beta-BiI ((100) biaxial strain, ε = +2.4%) was studied in r²SCAN+D3(BJ), where its longest Bi–X distance (X = first-shell neighbor) equals 3.133 Å and its out-of-plane strain normal to (100) equals -2.015 %.
Within PBEsol, ZnO ((0001) biaxial strain, ε = +3%) is found to have a strain-induced change in total energy of 12.39 meV/atom and a mean in-plane stress σ∥ (positive = tensile) of 6.005 GPa.
Within LDA, Bi2O2Se [I4/mmm] is found to have an elastic stiffness constant C33 of 133.9 GPa and an elastic stiffness constant C44 of 23.10 GPa.
Within PBE, AuCuSn8 [C222, #21] ((001)-plane biaxial strain: +1%, cell clamped out of plane) is found to have a density of states within about 0.2 eV of the Fermi energy of 0.457 states/eV per atom and a strain-induced change in total energy of 1.350 meV/atom.
Ca4CI4 [I4/mmm, #139] (at 1.5 GPa) was studied in PBEsol, where its mean atomic volume equals 27.3 Å³ per atom.
Ta2O5 [Cm] (+4.5% shear strain between [100] and [010]) was studied in r²SCAN, where its computed direct band gap equals 3.578 eV. Experiment gives unstrained Ta2O5 (Amm2) a band gap of 4.0 eV (powder, diffuse reflectance).
Within PBE+D3(BJ), PbGePAs [R3m, #160] (at 8 GPa) is found to have a mean atomic volume of 24.0 Å³ per atom.
Within PET-OMat-S (machine-learned potential), NiCu2Al5 [Pmm2, #25] is found to have a VRH shear modulus G of 36.76 GPa and a Hill Young's modulus EH of 98.96 GPa.
Within optB88-vdW, HfNb2MoN4 [P2/m, #10] ((001) biaxial strain, ε = +3%) is found to have a density of states within about 0.2 eV of the Fermi energy of 0.343 states/eV per atom.
NiAs-type VP was studied in PBE+D3(BJ)-ATM, where its mean atomic volume equals 12.9 Å³ per atom. As measured, it has a volume of 13.62 Å³/atom (diffraction).
trigonal Te (at 2 GPa) was studied in LDA, where its lowest optical phonon frequency at Γ (imaginary shown as negative) equals 77.77 cm^-1.
gamma′-Fe3NiN was studied in PBEsol (remark: doubtful), where its total density of states (TDOS) at EF equals 1.067 states/eV per atom.
CdHgSTe [P3m1, #156] ((0001)-plane biaxial strain: -1.5%, cell clamped out of plane) was studied in SevenNet-l3i5 (machine-learned potential) (remark: without LO-TO splitting), where its highest Γ-point phonon frequency equals 250 cm^-1.
Within PBEsol, K2TiF6 [P-3m1, #164] (applied [11-20]–[1-100] shear of +4.5%) (remark: without LO-TO splitting) is found to have a highest Γ-point phonon frequency of 592 cm^-1. Measurements on unstrained K2TiF6 (trigonal, P-3m1) find a highest zone-centre phonon of 614 cm⁻¹ (powder, Raman and INS).
SnO2 [P6222, #180] was studied in PBE, where its mean atomic volume equals 23.2 Å³ per atom. Experiment gives SnO2 (P42/mnm) a volume of 11.92 Å³/atom (diffraction).
Within WC, Sr2TiNbO6 [P4/mmm, #123] ((110)-plane biaxial strain: +2.4%, cell clamped out of plane) is found to have a density of states within about 0.2 eV of the Fermi energy of 0.223 states/eV per atom, a strain-induced change in total energy of 18.87 meV/atom and a mean in-plane stress σ∥ (positive = tensile) of 9.401 GPa.
Within PBEsol, Ba2LaNbO6 [Fm-3m, #225] is found to have an E_f of -3.06 eV atom⁻¹.
RbLiNb2O6 [R3, #146] was studied in MACE-MPA-0+D3(BJ) (machine-learned potential), where its mean atomic volume equals 16.1 Å³ per atom.
Within PBEsol, Cd3Mg5 [Pmm2, #25] is found to have a computed energy band gap of 0.00 eV.
GaAlPSb [R3m, #160] was studied in PBEsol (remark: doubtful: it includes the strain energy of another functional's geometry), where its E_f equals -0.25 eV atom⁻¹.
Within PBE, Cs2TeSe2 [Cmc21, #36] (uniaxially strained by +0.8% along [010]) is found to have a lattice constant a of 8.181 Å, a lattice constant b of 11.97 Å, a c-axis length of 8.437 Å, a theoretical density of 4.432 g/cc, a mean nearest-neighbour distance of 3.032 Å and a minimum first-shell coordination distance d_min of Cs of 3.691 Å.
Within rSCAN, α′-Ag3In is found to have an average Fermi velocity of 12.88 10⁵ m/s.
ZrGeSi2O8 [C2/m] was studied in PBEsol, where its avg. NN distance at the Zr site (6 neighbors) equals 2.055 Å.
Hf3ZrS8 [P-4m2, #115] (at 12 GPa) was studied in PBEsol, where its computed energy band gap equals 0.37 eV.
Sb2FeGaO6 [R3, #146] ((0001) biaxial strain, ε = -1%) was studied in PBEsol, where its largest local magnetic moment (spin contribution) equals 3.914 μ_B, its strain-induced change in total energy equals 2.451 meV/atom and its mean in-plane stress σ∥ (positive = tensile) equals -2.882 GPa.
Within PBEsol, Li2CdSiO4 [C2/m, #12] is found to have a mean atomic volume of 9.7 Å³ per atom. When Li2CdSiO4 (Pnma) is measured, the volume is 11.11 Å³/atom (diffraction).
Within MACE-MPA-0 (machine-learned potential), pyrochlore Lu2Zr2O7 [Fd-3m, #227] (remark: without LO-TO splitting) is found to have a highest Γ-point phonon frequency of 762 cm^-1.
Within AM05, HfW2N3 [P2/m, #10] is found to have a computed energy band gap of 0.00 eV.
MgZnO2 [R-3m, #166] was studied in r²SCAN, where its E_f equals -2.30 eV atom⁻¹.
CdZnO2 [P3m1, #156] was studied in PBEsol, where its mean atomic volume equals 13.9 Å³ per atom.
In2Al3P3As2 [R3m] (+0.8% biaxial strain in the (0001) plane) was studied in PBEsol (remark: doubtful), where its effective mass of electrons equals 0.36 mₑ.
Ag2In3 [C2/m, #12] (at 1 GPa) was studied in PBEsol, where its computed energy band gap equals 0.00 eV.